First-principles data

AlAuTi (P$\bar{6}$2m, #189) | MACE-MPA-0 (machine-learned potential) (remark: without LO-TO splitting) | ω$_{max}$(Γ) 288 1/cm
SSe$_3$SnTa (P3m1, #156), +3% [11$\bar{2}$0]/[1$\bar{1}$00] shear strain | r2SCAN+D3(BJ)-ATM | average DOS within approximately ±0.2 eV of the Fermi level 0.364 states/eV per atom | strain energy per atom 3.283 meV atom⁻¹ | shearing stress (τ) 1.473 GPa
CaGaMgZn$_2$ (I$\bar{4}$m2, #119) | PET-MAD-S 1.6 (machine-learned potential) | formation energy from the elements -0.3 eV per atom
Br$_2$Cs$_2$I$_4$S (I4/mmm, #139) | PET-MAD-S 1.6 (machine-learned potential) | elastic stiffness c44 7.39 GPa | highest Γ-point phonon frequency of the simulation cell 273.3 1/cm | Hill-averaged Poisson ratio 0.264 | longitudinal sound speed in the polycrystalline material 2.069 km/s | polycrystalline shear wave velocity 1.171 km/s | Debye temperature derived from elastic moduli 113.7 K
MnPPd$_5$ (P4/mmm, #123), in the MnNi$_5$P lattice | PET-OMat-S (machine-learned potential) | frequency of the lowest Γ-point optical mode (negative values denote imaginary frequencies) 140.5 1/cm
Cu$_2$S$_4$SiZn (Pc, #7), +2% [100] uniaxial strain | LDA | cell volume per atom 17 Å3/atom [experimental value: unstrained Cu2S4SiZn (Pmn21): volume 18.26 Å³/atom (296 K, diffraction)]
SrRuFeGe2 (F222) | PBEsol | net spin moment 0.3 μB per atom
AlCu (Pm$\bar{3}$m, #221) | rSCAN | average DOS within approximately ±0.2 eV of the Fermi level 0.293 states/eV per atom | mean Fermi speed 8.983 10⁵ m/s
BrCl$_2$Cu$_2$HgI (P1, #1) | HSE06 | first-shell Cl bond distance (max.) 2.350 Å
KNaTl2I4 (P2/m) | PBEsol | cell volume per atom 40 Å3/atom
CsK$_2$O$_4$RbZn$_2$ (Amm2, #38) | LDA | electron band mass 0.61 m_e
LaYMo2N6 (Pm), +2.4% uniaxial strain along [001], other dimensions held | PBEsol | strain energy per atom 4.474 meV atom⁻¹ | uniaxial stress σ (positive in tension) 3.718 GPa
MnN$_2$Sn (I$\bar{4}$2d, #122) | PET-OMat-S (machine-learned potential) (remark: not the ground state; without LO-TO splitting) | ω$_{max}$(Γ) 579 1/cm
cubic N$_4$Si$_3$, under biaxial strain of +2% in the (111) plane | PBEsol (remark: without LO-TO splitting) | ω$_{max}$(Γ) 911 1/cm [experimental value: unstrained N4Si3 (P63/m): highest zone-centre phonon 1047 cm⁻¹ (Raman)]
MgO$_2$Sr (P3$_1$21, #152) | SevenNet-0 (machine-learned potential) | Hill shear modulus 36.85 GPa | modulus of elasticity (Hill average) 96.23 GPa | elastic stiffness c11 138.0 GPa | elastic stiffness c12 68.11 GPa | elastic stiffness c13 51.79 GPa | elastic stiffness c33 126.7 GPa
ScInGa2N4 (I-4), on the lattice of YInGa2N4 | vdW-DF-cx | calculated band-gap energy 1.6 eV
MgPt$_2$Zn$_3$ (Cmmm, #65) | OFR2 | average DOS within approximately ±0.4 eV of the Fermi level 0.320 states/eV per atom
Co4N (Pm-3m), -2% uniaxial strain along [111] | PBEsol | average DOS within approximately ±0.2 eV of the Fermi level 1.318 states/eV per atom | electron spin polarization in an energy window around E$_F$ -78.02 % | largest local magnetic moment (spin contribution) 1.925 μ_B | strain energy per atom 3.036 meV atom⁻¹ | uniaxial stress σ (positive in tension) -4.997 GPa [experimental value: Co4N (Pm-3m): ordered moment 1.43 μB (film, for Co, 300 K, XMCD)]
BaO$_6$Pb$_2$Ti (P4mm, #99) | HSE06 | formation energy from the elements -2.0 eV per atom
In$_3$Te$_4$ (R$\bar{3}$m, #166), under biaxial strain of -0.5% in the (0001) plane | rVV10 | strain perpendicular to the (0001) plane 0.633 %
NiPdZn2As2 (P-4m2), -0.75% uniaxial strain along [100] | HSE12s | calculated band-gap energy 0.0 eV
SrMg3SnN4 (Cm) | r2SCAN | frequency of the lowest Γ-point optical mode (negative values denote imaginary frequencies) 63.64 1/cm
C$_2$Nb$_3$Ti (P3m1, #156) | PBEsol | c-axis resistivity–mean free path product 17.00 10⁻¹⁶ Ω m²
Zn4SeSPo2 (I-4), +3% uniaxial strain along [110] | PBEsol+D3 | strain energy per atom 3.739 meV atom⁻¹ | uniaxial stress σ (positive in tension) 1.575 GPa
Ba$_2$Ca$_2$GeSe$_8$Si (Pm, #6) | PBEsol | formation energy from the elements -1.4 eV per atom
Mo$_3$S$_7$SnTe (P3m1, #156), +1% [1$\bar{1}$00] uniaxial strain | OFR2 | average DOS within approximately ±0.4 eV of the Fermi level 0.092 states/eV per atom
Cu2PS4 (I-42m), +2.4% biaxial strain in the (001) plane | LDA | average DOS within approximately ±0.2 eV of the Fermi level 0.840 states/eV per atom
Sr3Ti2ZrO9 (P-3m1), +1.2% biaxial strain in the (0001) plane | PBEsol (remark: without LO-TO splitting) | ω$_{max}$(Γ) 825 1/cm
FH$_2$Na$_3$ (I4/mmm, #139) | evGW0@r2SCAN | calculated band-gap energy 7.4 eV
NbTa (Fd$\bar{3}$m, #227) | MACE-MPA-0 (machine-learned potential) (remark: without LO-TO splitting) | ω$_{max}$(Γ) 189 1/cm
AsB$_5$N$_2$P$_2$ (I$\bar{4}$m2, #119), -3% uniaxial deformation along [001], cell otherwise fixed | GFN1-xTB (tight binding) | strain energy per atom 11.18 meV atom⁻¹ | uniaxial stress σ (positive in tension) -12.40 GPa
As$_3$Ba$_8$Sb (Amm2, #38) | GAM | cell volume per atom 43 Å3/atom